1. AgIn2AsSe2 (I-4m2): r2SCANh computed minimum vertical band gap 0.591 eV
2. LuPtSi (I41md): r2SCAN mean density of states in a window of roughly ±0.2 eV centred on E$_F$ 0.482 states/eV per atom
3. ZnAl$_4$As$_4$S (R3m): PBEsol B$_0$ 72 GPa
4. Ru$_2$NiCuAl$_2$ (P4mm), 5 GPa: PBEsol volume 12.2 Å^3/atom
5. TiZr15 (Pm-3m): HSE06 mean density of states in a window of roughly ±0.4 eV centred on E$_F$ 1.551 states/eV per atom
6. Sc$_6$CoNi (Fmmm): PBEsol volume 19.4 Å^3/atom
7. V$_2$CoNiSi$_2$ (P$\bar{4}$m2), ε$_{biax}$ = -0.5% in the (001) plane: optB88-vdW mean density of states in a window of roughly ±0.2 eV centred on E$_F$ 1.068 states/eV per atom, maximum local spin moment 0.277 μ_B
8. BaRh$_2$Sn (P6$_3$/mmc), ε$_{biax}$ = -3% in the (10$\bar{1}$0) plane: BLYP mean density of states in a window of roughly ±0.2 eV centred on E$_F$ 0.623 states/eV per atom
9. NbWSe$_4$ (Pm): rVV10 mean density of states in a window of roughly ±0.2 eV centred on E$_F$ 0.527 states/eV per atom, Voigt–Reuss–Hill shear modulus 28.82 GPa, Young's modulus (Voigt–Reuss–Hill average) 72.33 GPa, Hill-averaged Poisson ratio 0.255
10. CdPtF6 (P-31c): PBEsol elastic modulus C$_{33}$ 62.32 GPa, elastic modulus C$_{44}$ 26.98 GPa, Hill-averaged Poisson ratio 0.289, longitudinal wave velocity of the polycrystalline aggregate 2.865 km s⁻¹, S-wave velocity of the polycrystalline material 1.559 km s⁻¹, θ$_D$ from elastic constants 215.6 K
11. Sn$_2$SiSSe$_5$ (P3m1): mBEEF hole effective mass (harmonic mean over directions) 0.600 m_0
12. antiperovskite Co$_4$N: SCAN mean density of states in a window of roughly ±0.2 eV centred on E$_F$ 0.977 states/eV per atom, DOS spin polarization near E$_F$ -78.51 %, maximum local spin moment 2.051 μ_B; vs measured: Co4N (Pm-3m): ordered moment = 1.43 μB (film, for Co, 300 K, XMCD)
13. YPd2Zn (R-3m): r2SCAN formation energy -0.77 eV per atom
14. MoRu$_4$Co$_3$ (Cmm2), 1.5 GPa: r2SCAN mean density of states in a window of roughly ±0.2 eV centred on E$_F$ 0.977 states/eV per atom, DOS spin polarization near E$_F$ -6.07 %, maximum local spin moment 1.438 μ_B
15. NaLiHfF$_6$ (P312): PET-OMat-S (machine-learned potential) minimum optical phonon frequency ω$_{min}$ at the Γ point (imaginary modes negative) 114.5 cm-1
16. Sc$_2$MnRu$_3$ (P$\bar{3}$m1): r2SCAN mass density 8.066 g/cc, mean NN distance 2.660 Å, lattice parameter a 4.430 Å, cell parameter along the c axis 5.427 Å, mean radius of the first coordination shell around the ruthenium site 2.848 Å
17. TaS3 (P21/m): HSE06+D3(BJ) (remark: doubtful: it includes the strain energy of another functional's geometry) formation energy -1.02 eV per atom
18. SrLaN (P4/nmm): optB88-vdW minimum optical phonon frequency ω$_{min}$ at the Γ point (imaginary modes negative) 49.23 cm-1
19. Pt$_2$Ni$_3$Pb$_4$ (P3m1), 3 GPa: HSEsol volume 17.8 Å^3/atom
20. MgInGaTe$_4$ (I$\bar{4}$): HSE06 computed minimum vertical band gap 2.001 eV
21. MnPd$_3$Co$_3$Pt (P4mm), in the unit cell of MnFe$_3$Co$_3$Pt: PBEsol mean density of states in a window of roughly ±0.2 eV centred on E$_F$ 1.077 states/eV per atom, DOS spin polarization near E$_F$ -20.48 %, maximum local spin moment 3.051 μ_B
22. SnMoSe4 (Cm): SCAN (remark: doubtful: it includes the strain energy of another functional's geometry) formation energy -0.23 eV per atom
23. NiPd$_4$Se (C2/m): r2SCAN mean density of states in a window of roughly ±0.2 eV centred on E$_F$ 0.874 states/eV per atom
24. C$_4$H$_{12}$Sb$_{10}$S$_8$ (P$\bar{1}$), 2 GPa: HSE06+D3 (remark: doubtful: the cell isn't fully relaxed) computed bandgap 1.27 eV